MoReS4, two-dimensional crystal, strained -1.6% along both in-plane axes; GGA-PBE; lowest optical-branch frequency at the BZ center (negative for an imaginary mode) 115.4 cm^-1
Ba2SrTi3O9 in Amm2; SevenNet-l3i5 (machine-learned potential); lowest optical-branch frequency at the BZ center (negative for an imaginary mode) -44.56 cm^-1
NaIO2Cl2 in Cmcm; SevenNet-0 (machine-learned potential); lowest optical-branch frequency at the BZ center (negative for an imaginary mode) 45.10 cm^-1
Ba3CdF8 in Pm-3m; PBE+D3; lowest optical-branch frequency at the BZ center (negative for an imaginary mode) -82.23 cm^-1
BeO in P42/mnm, +1% biaxial strain in the (001) plane; GGA-PBEsol; lowest optical-branch frequency at the BZ center (negative for an imaginary mode) 186.0 cm^-1; one-third of the trace of the high-frequency dielectric tensor 3.046; vs measured: unstrained BeO (P63mc): electronic permittivity 2.93 (infrared Lorentz oscillator parameter)
NiB in P63/mmc, (0001) biaxial strain, ε = +3%; PET-OMat-S (machine-learned potential); lowest optical-branch frequency at the BZ center (negative for an imaginary mode) 185.3 cm^-1
BiCuSeO in P4/nmm, (110) biaxial strain, ε = -3%; GGA-PBEsol; lowest optical-branch frequency at the BZ center (negative for an imaginary mode) 51.40 cm^-1
Cu2CoGa in Fm-3m; MACE-MPA-0 (machine-learned potential); lowest optical-branch frequency at the BZ center (negative for an imaginary mode) 151.2 cm^-1
ZrTe2, sheet, +6% biaxial strain in its plane; GGA-PBE; lowest optical-branch frequency at the BZ center (negative for an imaginary mode) 81.23 cm^-1
w-BN in P63mc, (0001) biaxial strain, ε = +2.4%; revPBE+D3; lowest optical-branch frequency at the BZ center (negative for an imaginary mode) 485.1 cm^-1
CdZn3O4 in R3m; MACE-MPA-0+D3(BJ) (machine-learned potential); lowest optical-branch frequency at the BZ center (negative for an imaginary mode) 42.07 cm^-1
zinc-blende AlP, (110) biaxial strain, ε = +1.6%; GGA-PBEsol; lowest optical-branch frequency at the BZ center (negative for an imaginary mode) 420.3 cm^-1; one-third of the trace of the high-frequency dielectric tensor 8.359; direction-averaged n(0) 2.891; vs measured: unstrained AlP (F-43m): electronic permittivity 7.54; unstrained AlP (zincblende, F-43m): refractive index 3 (300 K)
W2MoS9 in Cmmm; PET-OMAD-S (machine-learned potential); lowest optical-branch frequency at the BZ center (negative for an imaginary mode) -122.6 cm^-1
PbI2, two-dimensional crystal, strained -1% along both in-plane axes; CHGNet 0.3.0 (machine-learned potential); lowest optical-branch frequency at the BZ center (negative for an imaginary mode) 23.56 cm^-1
LiNbO3 in Amm2; GGA-PBEsol; lowest optical-branch frequency at the BZ center (negative for an imaginary mode) -147.0 cm^-1; one-third of the trace of the high-frequency dielectric tensor 4.926; vs measured: LiNbO3 (R3c): electronic permittivity 4.5 (single crystal, at 1060 nm, square of refractive index at 1.06 um)
Au2O3Br in R-3m; SevenNet-0 (machine-learned potential); lowest optical-branch frequency at the BZ center (negative for an imaginary mode) -30.35 cm^-1